Computed values

## orthorhombic cadmium orthostannate (010) in Pbam, no. 55, 14.9 Å thick film
DFT (LDA) results
electron affinity (EA): 5.73 eV

## triclinic GaAlIn4P6 in P1, no. 1
PET-OMAD-S (machine-learned potential) results
atomic volume: 23.6 A^3/atom

## trigonal Ca2AsCl in P3m1, no. 156, silver-for-calcium substitution (6-fold site), at a (0001) biaxial strain of +1.5% (ordered structure's axes), site fraction 1/18
DFT-PBE results
largest local spin magnetic moment μ_spin: 0.166 Bohr magnetons

## NiAs-type chromium(II) telluride (10-10) in P6_3/mmc, no. 194, 7.0 Å thick film
DFT-PBE results
remark: doubtful: it includes the strain energy of another functional's geometry
specific surface energy: 0.37 J/m2

## PdCo, (100) thin film, approximately 8 Å thick, {110} in cubic notation
DFT (LDA) results
theoretical Eg: 0.00 eV

## bcc elemental iron (001) in Im-3m, no. 229, 8.5 Å thick film
DFT (r2SCAN) results
near-Fermi-level density of states (DOS, window half-width ≈ 0.2 eV): 0.578 states/eV per atom
spin polarisation near the Fermi level: -53.30 %
largest local spin magnetic moment μ_spin: 3.201 Bohr magnetons

## MoPt2-type VPt2 in Immm, (010) surface, 7.6 Å film
DFT-PBEsol results
theoretical Eg: 0.00 eV

## ScBAs2 in Cm, neutral Sc vacancy (12-fold site), 36-atom cell, from the pure elements
DFT (r2SCAN) results
remark: doubtful: it includes the strain energy of another functional's geometry
formation energy E_f: 3.75 eV

## antiperovskite TlY3C, indium-for-thallium substitution, 1 out of 8
DFT (LDA) results
theoretical energy gap between occupied and unoccupied states: 0.000 eV

## Y4C4I3Br, 2D sheet
DFT-PBE results
mixing enthalpy ΔH_mix with respect to YCBr and YCI in the same 2D structure: 1.182 meV/atom

## cubic BiRb2AsO6 in Fm-3m, no. 225
revPBE results
near-Fermi-level density of states (DOS, window half-width ≈ 0.4 eV): 0.766 states/eV per atom
energy of mixing ΔE_mix (reference states: RbBiO3 and RbAsO3, both in space group Pm-3m): -54.07 meV/atom

## trigonal AlGaNAs (11-20) in P3m1, no. 156, 5.3 Å thick film
DFT (LDA) results
electron affinity (EA): 4.28 eV

## trigonal Al2AsP in P3m1, no. 156, neutral aluminum monovacancy (next to 3 As and 1 P), simulation box of 32 atoms
DFT (LDA) results
average nearest-neighbor outward relaxation at the defect site: -0.079 Å
greatest distance moved by any host atom: 0.172 Å

## monoclinic Ga2AlIn3N6 in Cm, no. 8
PBEsol+D3 results
theoretical Eg: 0.51 eV

## β-germanium(IV) nitride (0001), 6.2 Å thick film
DFT (r2SCAN) results
electron affinity (EA): 5.00 eV

## trigonal Cd3MgTe4 in P3m1, no. 156
rVV10 results
theoretical largest energy gap near the Fermi level: 0.715 eV
theoretical energy gap between occupied and unoccupied states: 0.715 eV

## tetragonal SnHfO4 in I4_1/amd, no. 141
LAK results
atomic volume: 13.1 A^3/atom

## Bi2Al4O9 in Pbam
DFT-PBEsol results
a: 7.721 Å
b-axis lattice constant: 8.157 Å
lattice constant c: 5.726 Å
measured: a = 7.712, b = 8.112, c = 5.708 Å (diffraction, on the paper's own axes)

## tetragonal TiCu4P2As2 in P4/mmm, no. 123, neutral arsenic-on-titanium antisite, simulation box of 36 atoms
DFT-PBEsol results
average nearest-neighbor outward relaxation at the defect site: 0.056 Å
greatest distance moved by any host atom: 0.091 Å

## Bi2Sb2SeSTe4, neutral tellurium monovacancy (site 4 of 4) in a sheet, 20 atoms per supercell, pure elements as reference
r2SCAN+D3(BJ) results
remark: doubtful: it includes the strain energy of another functional's geometry
formation energy E_f: 1.49 eV

## monoclinic Bi3SbTe6 in Cm, no. 8, 2D sheet, 1 ML
r2SCAN+D3(BJ) results
mean nearest-neighbour (NN) spacing: 3.054 Å
vertical height h between the lowest and highest atoms: 7.531 Å
a: 4.343 Å
b-axis lattice constant: 7.534 Å

## trigonal Cd2SSe in P3m1, no. 156, neutral interstitial copper atom, 36 atoms per supercell, pure elements as reference
DFT-PBEsol results
formation energy E_f: 1.74 eV

## monoclinic Mo4SSe7 in Cm, no. 8, 2D sheet, 1 ML
r2SCAN+D3(BJ) results
remark: doubtful
ionisation energy: 5.53 eV

## tetragonal ZrTiC2 (110) in P4/mmm, no. 123, 6.8 Å thick film
DFT-PBE results
mean nearest-neighbour (NN) spacing: 2.203 Å
film thickness (nucleus to nucleus): 4.596 Å
shortest interatomic distance d_min: 2.100 Å

## monoclinic GaIn4AsPSb3 in Cm, no. 8
PET-OMAD-S (machine-learned potential) results
longitudinal wave speed cL in a polycrystal: 3.748 km/s
polycrystalline transverse sound velocity: 1.992 km/s
θD from the mean sound velocity: 213.3 K

## rhombohedral BiSbBr6 in R3, no. 146
PBE+D3(BJ) results
electron band mass: 0.67 m_e

## hexagonal tantalum monophosphide (11-20) in P-6m2, no. 187, 9.9 Å thick film
DFT-PBEsol results
near-Fermi-level density of states (DOS, window half-width ≈ 0.2 eV): 0.486 states/eV per atom

## orthorhombic WTaCN in Pmm2, no. 25, neutral nitrogen monovacancy, simulation box of 32 atoms
rSCAN results
near-Fermi-level density of states (DOS, window half-width ≈ 0.4 eV): 0.210 states/eV per atom

## Fe2Ni, (10-10) film, about 10 Å thick ({211} on the underlying cubic axes), with Mn for the outermost Fe
AM05 results
near-Fermi-level density of states (DOS, window half-width ≈ 0.2 eV): 1.196 states/eV per atom
spin polarisation near the Fermi level: -56.96 %
largest local spin magnetic moment μ_spin: 3.816 Bohr magnetons

## α-quartz GeO2 in P3121, (0001) surface, 9.4 Å film
hybrid DFT (HSE06) results
theoretical Eg: 4.78 eV
measured: bulk GeO2 (hexagonal, quartz type, P3121): band gap 6.6 eV

## orthorhombic Al2Ni3Be in Cmmm, no. 65
DFT-PBE results
heat of formation: -0.55 eV per atom

## rhombohedral NbK6SbSe8 in R3, no. 146
DFT-PBEsol results
heat of formation: -0.95 eV per atom